Simulation summary

Q: What does DFT (r2SCAN) give for HfRh6Al5 [Cmmm]?
A: The cell volume per atom is 14 A^3/atom.

Task: estimate the hybrid DFT (HSE06) result for MoGe2 [P6222].
Answer: theoretical band gap 0.3 eV
When MoGe2 (phase not stated) is measured, the band gap is 0 eV (metallic, no gap).

Q: What does DFT (r2SCAN) give for a neutral N vacancy in Zr3N2 [R-3c] (N-rich)?
A: The energy of formation is 3.9 eV.

Q: What does DFT (r2SCAN) give for VMoAs2 [Pmc21]?
A: The largest atomic magnetic moment is 1.31 μ_B, the magnetization is 0.00 T, the absolute spin polarisation at the Fermi level is 0.00 % and the energy of the lowest non-ferromagnetic order relative to the ferromagnetic state is -31 meV per magnetic atom.

Q: What does r²SCAN+rVV10 give for brannerite-type magnesium metavanadate?
A: The cell volume per atom is 11 A^3/atom.
In the lab, it shows a volume of 11.28 Å³/atom (diffraction).

Q: What does DFT (r2SCAN) give for Bi15Mg32CrO72 [P3]?
A: The cell volume per atom is 11 A^3/atom.

Q: What does DFT (r2SCAN) give for LiMn6Ge6 [P6/mmm]?
A: The theoretical density is 6.93 g/cm^3, the formation energy with respect to competing phases is 31 meV atom⁻¹, the atomisation energy per atom is 3.56 eV per atom and the Fermi-level density of states is 0.26 per eV per atom.

Task: estimate the an optimally tuned hybrid with spin-orbit coupling result for Mg6HfO8 [Fm-3m].
Answer: theoretical band gap 7.5 eV

Task: estimate the r²SCAN+rVV10 result for the (101) surface of Ag2ZnSiSe4 [I-4] (remark: perhaps lowered by a distortion).
Answer: surface formation energy 0.5 J/m²

Task: estimate the DFT (r2SCAN) result for Y3TaO7 [C2221] (no spin).
Answer: K0 148 GPa

Task: estimate the r²SCAN+U result for HoFeO3 (holmium orthoferrite) [Pnma].
Answer: ΔHf -2.9 eV per atom
In experiments on it, the formation enthalpy is -1364 kJ/mol, or -2.828 eV/atom (298.15 K, solid-state electrochemical cells and DSC).

Task: estimate the rev-vdW-DF2 result for Mg2In2S5 [P-3m1].
Answer: theoretical density 3.60 g/cm^3 and formation energy with respect to competing phases 27 meV atom⁻¹

Q: What does DFT (r2SCAN) give for Ti3Co2Ga3 [P-62m]?
A: The cell volume per atom is 14 A^3/atom.

Task: estimate the r²SCAN+rVV10 result for alpha-sodium aluminate [R-3m].
Answer: modulus of rigidity 110 GPa and elastic modulus 267 GPa

Task: estimate the DFT (r2SCAN) result for NiGaF6 [R-3].
Answer: theoretical direct gap Eg^dir 0.98 eV

Q: What does DFT-PBEsol give for LuAg2 [I4/mmm]?
A: The modulus of rigidity is 40 GPa and the elastic modulus is 106 GPa.